Calculated properties

cobalt nickel silicide CoNiSi₄ (space group #166) / SCAN / electronic density of states near the Fermi level (within about 0.4 eV): 0.180 states/eV per atom
In₄PAs₃ (space group #35), (100) plane strained biaxially by +1.2% / PBE / mean atomic volume: 29.2 Å³ per atom
Ti₄CN₃ (space group #221), at 7.5 GPa / PBEsol / bulk modulus B: 325 GPa
NiAgCu (space group I4mm), at 3 GPa / PBEsol / electronic density of states near the Fermi level (within about 0.2 eV): 0.622 states/eV per atom / average electron speed at the Fermi level: 4.500 10⁵ m/s
spinel Y2CdS4 (space group Fd-3m), +1% biaxial strain in the (001) plane / PET-OMAD-S (machine-learned potential) / strain energy per atom: 1.056 meV/atom / average in-plane normal stress (+ tensile, − compressive): 0.665 GPa
hafnium titanium germanide HfTiGe₂ (space group #65) / PBE / mean atomic volume: 17.7 Å³ per atom
Mn-Fe-Co-Ni compound MnFeCoNi₅ (space group #25) / MACE-MPA-0 (machine-learned potential) / lowest ω_opt(Γ) (< 0 if imaginary): 145.4 cm^-1
wurtz-stannite Li₂CdSnS₄ / r2SCAN / first-shell Li bond distance (max.): 2.452 Å
Zr₃GeO₈ (space group #71), -2% [010] uniaxial strain / PET-MAD-S 1.6 (machine-learned potential) / mean atomic volume: 11.8 Å³ per atom; vs experiment: unstrained Zr3GeO8 (I-42m): volume = 10.91 Å³/atom (diffraction)
Bi4Te3Se3, sheet, +0.75% biaxial strain in its plane / HSE06@PBE / EA: 4.71 eV
silver copper iodide Ag₃CuI₄ (space group #215), (110) plane strained biaxially by +1.6% / PBE / computed direct gap E_g,dir: 1.060 eV
SiGe (space group #156), (101̄0) plane strained biaxially by +1% / GFN1-xTB (tight binding) (remark: without LO-TO splitting) / highest-frequency Γ mode without LO–TO splitting: 426 cm^-1; vs experiment: Si0.5Ge0.5 (diamond-type random alloy, Fd-3m): highest zone-centre phonon = 490 cm⁻¹ (film, 300 K, Raman scattering)
bismuth aluminum oxide BiAl₃O₆ (space group #8) / r2SCAN+D4 / computed VBM–CBM gap: 1.73 eV
PbGe2 (space group P3m1) / PW91 / electronic density of states near the Fermi level (within about 0.4 eV): 0.312 states/eV per atom
Mg₂SSe (space group #123), uniaxial [110] strain of +1.5%, laterally clamped / PBEsol (remark: without LO-TO splitting) / highest-frequency Γ mode without LO–TO splitting: 264 cm^-1
copper zinc oxide Cu₅ZnO₆ (space group #38) / r2SCAN / mean atomic volume: 10.6 Å³ per atom
tin hafnium oxide SnHfO₄ (space group #65), at the lattice parameters of SnGeO₄ / LDA (remark: without LO-TO splitting) / highest-frequency Γ mode without LO–TO splitting: 954 cm^-1
GeSi₇ (space group #121), (001) plane strained biaxially by -0.5% / PBE / (001) out-of-plane strain: 0.369 %
TaCrMoC3 (space group P3m1), -1% biaxial strain in the (0001) plane / r2SCAN / computed VBM–CBM gap: 0.00 eV
Ni-Pt-Ag-Co compound NiPtAg₂Co₄ (space group #123) / PBE / net magnetization: 0.96 μ_B/atom
MoSSe, sheet, +3.6% uniaxial strain along a shortest lattice vector, other dimensions held / PBE / average nearest-neighbour interatomic distance: 2.455 Å / distance between the outermost atomic planes: 3.194 Å / smallest first-neighbour distance of molybdenum: 2.418 Å / first-shell Mo bond distance (max.): 2.555 Å
WC-type VN / SevenNet-l3i5 (machine-learned potential) / formation energy from the elements: -1.20 eV/atom; vs experiment: VN (Fm-3m): formation enthalpy = -220 kJ/mol, or -1.14 eV/atom
thallium iron gallium fluoride TlFeGaF₆ (space group #102) / PBE+U / lattice parameter a: 5.263 Å / lattice parameter c: 9.954 Å
magnesium zinc selenide MgZnSe₂ (space group #160) / LDA / conduction-band effective mass: 0.13 mₑ
indium gallium aluminum antimonide InGa₃Al₃Sb₇ (space group #8) / PBEsol / formation energy from the elements: -0.10 eV/atom
WSeTe (space group P-6m2) / HSE06@PBE / computed VBM–CBM gap: 1.13 eV
AgCrTe2 (space group R3m), +3% biaxial strain in the (0001) plane / PBE / computed VBM–CBM gap: 0.00 eV
potassium indium telluride KInTe₂ (space group #140), (110) plane strained biaxially by +3% / GLLB-SC / conduction-band effective mass: 0.37 mₑ
Sr2HfTiO6 (space group I4/m), +3% biaxial strain in the (001) plane, other dimensions held / MACE-MPA-0 (machine-learned potential) / strain energy per atom: 24.82 meV/atom / average in-plane normal stress (+ tensile, − compressive): 9.472 GPa
sodium lithium sulfide Na₃LiS₄ (space group #156), (0001) plane strained biaxially by -2% / PBEsol / mean atomic volume: 19.7 Å³ per atom
Sb₂Se₃ (space group #11) / r2SCAN / mean atomic volume: 29.8 Å³ per atom; vs experiment: Sb2Se3 (Pnma): volume = 26.92 Å³/atom (diffraction)
aluminum indium oxide AlInO₃ (space group #194) / PET-OMAD-S (machine-learned potential) / mean atomic volume: 10.9 Å³ per atom